Calculated properties

DFT (PBE) predicts that SmFe9Zn2 (P63/mmc) has a ΔHf of 0.1 eV/atom.
DFT (PBEsol) predicts that zinc telluride has an average volume per atom of 28 Å³ per atom. As measured, it has a volume of 28.22 Å³/atom (diffraction).
DFT (PBEsol) predicts that In3ScO6 (R3, rhombohedral) has a ΔHf of -2.1 eV/atom.
EAM (force field) gives NiPtCoFe (P4mm, tetragonal) an isotropic shear modulus μ (Hill approximation) of 68.42 GPa, a Young's modulus (Voigt–Reuss–Hill average) of 185.5 GPa, an elastic modulus C11 of 247.2 GPa, an elastic modulus C12 of 202.3 GPa, an elastic modulus C13 of 191.7 GPa and an elastic modulus C33 of 263.3 GPa.
DFT (r2SCAN) gives SnSi2O6 (C222, orthorhombic) a mh* (harmonic average over directions) of 1.959 mₑ.
r2SCAN+rVV10 gives ReSnS4 (P-6m2, hexagonal) (uniaxial strain ε = +3% along [1-100]) a density of states N(E) averaged over approximately EF ± 0.2 eV of 0.300 states/eV per atom.
GFN1-xTB (tight binding) gives ordered In0.4Ga0.4Al0.2As (Cm, monoclinic) (uniaxial strain ε = +1.5% along [001]) (remark: doubtful: the reference from which the result counts may be unsound) an E_strained − E_unstrained of -4.828 meV per atom.
SCAN predicts that a sheet of TiSn2S3Se3 (-0.5% uniaxial strain along a shortest lattice vector) (remark: doubtful) has an ionisation energy of 6.4 eV.
DFT (PBE) predicts that Zn5MgO6 (Cm, monoclinic) (uniaxial strain ε = +1.2% along [100]) has a mh* (harmonic average over directions) of 0.583 mₑ, an E_strained − E_unstrained of 0.501 meV per atom and a uniaxial stress σ (positive in tension) of 1.393 GPa.
DFT (PBEsol) predicts that WVO5 (Pmn21, orthorhombic) has a density of states N(E) averaged over approximately EF ± 0.4 eV of 0.236 states/eV per atom and a spin polarization near EF of 60.42 %.
PET-OMat-S+D3(BJ) (machine-learned potential) predicts that ordered In0.25Ga0.75Se (P3m1, trigonal) (remark: without LO-TO splitting) has a highest-frequency Γ mode without LO–TO splitting of 293 1/cm.
DFT (LDA) gives Ni2Co5Fe7 (P2/m, monoclinic) (biaxially strained by -1% in the (001) plane) a computed band gap Eg of 0.0 eV.